First-principles data

Task: estimate the PET-OMAD-S (machine-learned potential) result for tetragonal MgCd2Hg2Se5 [I-4m2].
Answer: formation energy -0.55 eV/atom

Experiment gives BaAu (Pnma) a volume of 32.83 Å³/atom (diffraction).
Q: What does DFT-r2SCAN give for cubic BaAu [Pm-3m]?
A: The volume is 31.6 Å³/atom.

Q: What does OFR2 give for orthorhombic C3H3BrO2 [Cmc21] (at 3 GPa)?
A: The onset of strong absorption (10 per μm) is 2.892 eV, the reflectance at 589 nm is 14.03 %, the refractive index at 589 nm is 2.198, the extinction coefficient at 589 nm is 0.000, the refractive index at 193 nm is 1.522 and the extinction coefficient at 193 nm is 0.531.

Experimentally, NiSb2O6 (P42/mnm) at ambient pressure has an ordered moment of 1.6 μB (for Ni, 1.5 K, neutron powder diffraction).
Task: estimate the DFT-PBEsol result for rosiaite-type nickel antimonate [P-31m] (at 1.5 GPa).
Answer: largest spin moment on one atom 1.596 μB